Calculated properties

PET-OMat-S+D3(BJ) (machine-learned potential) predicts that Li2KRbSe2 (P4mm, #99) has a C44 of 11.69 GPa, a VRH Poisson's ratio of 0.246, a polycrystalline longitudinal elastic wave velocity vl of 3.746 km/s, a transverse wave speed cT in a polycrystalline solid of 2.173 km/s and a Debye temperature from elastic constants of 247.4 K.

PET-OMat-S (machine-learned potential) gives CuHfSc4 (P4/mmm, #123) a C44 of 39.79 GPa, a VRH Poisson's ratio of 0.303, a polycrystalline longitudinal elastic wave velocity vl of 4.393 km/s, a transverse wave speed cT in a polycrystalline solid of 2.335 km/s and a Debye temperature from elastic constants of 277.9 K.

SG4 gives Sr3PBr3 (Pm-3m, #221) a C44 of 13.86 GPa, a VRH Poisson's ratio of 0.243, a polycrystalline longitudinal elastic wave velocity vl of 3.997 km/s, a transverse wave speed cT in a polycrystalline solid of 2.329 km/s and a Debye temperature from elastic constants of 239.8 K.

SevenNet-l3i5 (machine-learned potential) predicts that Re3SnGe2 (P6/mmm) has a C44 of 8.37 GPa, a VRH Poisson's ratio of 0.435, a polycrystalline longitudinal elastic wave velocity vl of 3.873 km/s, a transverse wave speed cT in a polycrystalline solid of 1.311 km/s and a Debye temperature from elastic constants of 167.7 K.

rigid-ion Morse (force field) predicts that TiAl2MgO6 (R-3, #148) has a C44 of 57.27 GPa, a VRH Poisson's ratio of 0.293, a polycrystalline longitudinal elastic wave velocity vl of 8.423 km/s, a transverse wave speed cT in a polycrystalline solid of 4.556 km/s and a Debye temperature from elastic constants of 702.2 K.

SevenNet-l3i5 (machine-learned potential) gives ZnLa2SrO5 (I4/mcm, #140) a C44 of 38.20 GPa, a highest Γ-point phonon frequency of the simulation cell of 620.6 cm^-1, a VRH Poisson's ratio of 0.304, a polycrystalline longitudinal elastic wave velocity vl of 5.130 km/s, a transverse wave speed cT in a polycrystalline solid of 2.722 km/s and a Debye temperature from elastic constants of 366.0 K.

PBEsol predicts that GaAuTe2 (I-42d, #122) has a C44 of 27.28 GPa, a VRH Poisson's ratio of 0.334, a polycrystalline longitudinal elastic wave velocity vl of 3.345 km/s, a transverse wave speed cT in a polycrystalline solid of 1.669 km/s and a Debye temperature from elastic constants of 180.4 K.

MACE-MPA-0 (machine-learned potential) predicts that AuAg2MnS4 (I-42m, #121) (remark: doubtful: it relaxed to a cell whose proportions differ from the given one's by over 8%) has a C44 of 14.25 GPa, a highest Γ-point phonon frequency of the simulation cell of 344.7 cm^-1, a mixing enthalpy with respect to I-42m MnAg3S4 and I-42m MnAu3S4 of -1.440 meV/atom, a VRH Poisson's ratio of 0.413, a polycrystalline longitudinal elastic wave velocity vl of 3.644 km/s and a transverse wave speed cT in a polycrystalline solid of 1.401 km/s.

SevenNet-0 (machine-learned potential) gives Al3Ba2Ge (P-6m2, #187) a C44 of 11.03 GPa, a VRH Poisson's ratio of 0.340, a polycrystalline longitudinal elastic wave velocity vl of 3.496 km/s, a transverse wave speed cT in a polycrystalline solid of 1.721 km/s and a Debye temperature from elastic constants of 184.3 K.

PET-OMat-S (machine-learned potential) gives Al3P2As (I-4m2, #119) a C44 of 56.46 GPa, a VRH Poisson's ratio of 0.260, a calculated Vickers hardness (empirical relation) of 6.652 GPa, a polycrystalline longitudinal elastic wave velocity vl of 6.998 km/s, a transverse wave speed cT in a polycrystalline solid of 3.984 km/s and a Debye temperature from elastic constants of 472.5 K.

PET-OMAD-S (machine-learned potential) gives In4CdP4S (R3m, #160) a C44 of 24.33 GPa, a VRH Poisson's ratio of 0.300, a polycrystalline longitudinal elastic wave velocity vl of 4.573 km/s, a transverse wave speed cT in a polycrystalline solid of 2.446 km/s and a Debye temperature from elastic constants of 276.9 K.

MACE-MPA-0 (machine-learned potential) predicts that Mg5ZnS3Se3 (R3) has a C44 of 18.28 GPa, a VRH Poisson's ratio of 0.335, a polycrystalline longitudinal elastic wave velocity vl of 5.060 km/s, a transverse wave speed cT in a polycrystalline solid of 2.519 km/s and a Debye temperature from elastic constants of 289.5 K.

PET-MAD-S 1.6 (machine-learned potential) predicts that Ca2LaAgF8 (I4/mmm) has a C44 of 33.43 GPa, a VRH Poisson's ratio of 0.299, a polycrystalline longitudinal elastic wave velocity vl of 5.270 km/s, a transverse wave speed cT in a polycrystalline solid of 2.820 km/s and a Debye temperature from elastic constants of 384.0 K.

SevenNet-0+D3(BJ) (machine-learned potential) gives CaTaNO2 (P4mm) (remark: doubtful: it relaxed to a cell whose proportions differ from the given one's by over 8%) a C44 of 39.83 GPa, a VRH Poisson's ratio of 0.329, a polycrystalline longitudinal elastic wave velocity vl of 5.784 km/s, a transverse wave speed cT in a polycrystalline solid of 2.919 km/s and a Debye temperature from elastic constants of 414.2 K.

PET-MAD-S 1.6 (machine-learned potential) gives Al2BaPo4 (I422, #97) a C44 of 15.91 GPa, a VRH Poisson's ratio of 0.241, a polycrystalline longitudinal elastic wave velocity vl of 2.510 km/s, a transverse wave speed cT in a polycrystalline solid of 1.465 km/s and a Debye temperature from elastic constants of 143.0 K.

MACE-MPA-0 (machine-learned potential) predicts that Al2Ni3CuTi2 (P-4m2, #115) has a C44 of 93.36 GPa, a VRH Poisson's ratio of 0.334, a polycrystalline longitudinal elastic wave velocity vl of 6.012 km/s, a transverse wave speed cT in a polycrystalline solid of 3.005 km/s and a Debye temperature from elastic constants of 427.3 K.

PET-OMAD-S+D3(BJ) (machine-learned potential) gives ZnRbSbCl6 (P312, #149) a C44 of 9.28 GPa, a VRH Poisson's ratio of 0.381, a polycrystalline longitudinal elastic wave velocity vl of 2.767 km/s, a transverse wave speed cT in a polycrystalline solid of 1.216 km/s and a Debye temperature from elastic constants of 133.3 K.

MACE-MPA-0+D3(BJ) (machine-learned potential) gives Zn3CdMgO5 (R3m, #160) a C44 of 25.32 GPa, a VRH Poisson's ratio of 0.374, a polycrystalline longitudinal elastic wave velocity vl of 5.577 km/s, a transverse wave speed cT in a polycrystalline solid of 2.498 km/s and a Debye temperature from elastic constants of 357.7 K.

PET-OMat-S (machine-learned potential) gives Ga5Al3Sb8 (P3m1) a C44 of 23.93 GPa, a VRH Poisson's ratio of 0.244, a calculated Vickers hardness (empirical relation) of 4.182 GPa, a polycrystalline longitudinal elastic wave velocity vl of 4.113 km/s, a transverse wave speed cT in a polycrystalline solid of 2.393 km/s and a Debye temperature from elastic constants of 254.1 K.

PET-OMAD-S (machine-learned potential) gives AlNaSi (P4/nmm, #129) a C44 of 20.11 GPa, a VRH Poisson's ratio of 0.264, a polycrystalline longitudinal elastic wave velocity vl of 5.655 km/s, a transverse wave speed cT in a polycrystalline solid of 3.202 km/s and a Debye temperature from elastic constants of 387.1 K. In the lab, AlNaSi (P4/nmm) shows a Debye temperature of 385 K (tetragonal anti-PbFCl type, calorimetric, low-temperature heat capacity).

MACE-MPA-0 (machine-learned potential) gives Be2LiNaAs2 (P-3m1, #164) a C44 of 25.21 GPa, a VRH Poisson's ratio of 0.225, a polycrystalline longitudinal elastic wave velocity vl of 5.716 km/s, a transverse wave speed cT in a polycrystalline solid of 3.405 km/s and a Debye temperature from elastic constants of 434.8 K.

PET-OMat-S (machine-learned potential) gives NaCuSe (P63/mmc) a C44 of 10.94 GPa, a VRH Poisson's ratio of 0.277, a polycrystalline longitudinal elastic wave velocity vl of 3.780 km/s, a transverse wave speed cT in a polycrystalline solid of 2.099 km/s and a Debye temperature from elastic constants of 254.2 K.

PET-OMat-S (machine-learned potential) predicts that PdPtFeTa (I-4m2, #119) has a C44 of 123.7 GPa, a VRH Poisson's ratio of 0.255, a polycrystalline longitudinal elastic wave velocity vl of 4.083 km/s, a transverse wave speed cT in a polycrystalline solid of 2.343 km/s and a Debye temperature from elastic constants of 314.6 K.

PBEsol predicts that SnZnCu2S4 (I-42m, #121) has a C44 of 42.10 GPa, a VRH Poisson's ratio of 0.330, a polycrystalline longitudinal elastic wave velocity vl of 5.058 km/s, a transverse wave speed cT in a polycrystalline solid of 2.546 km/s and a Debye temperature from elastic constants of 316.1 K. Experimentally, SnZnCu2S4 (I-4) has a Debye temperature of 294 K (polycrystal, calorimetric, relaxation calorimetry).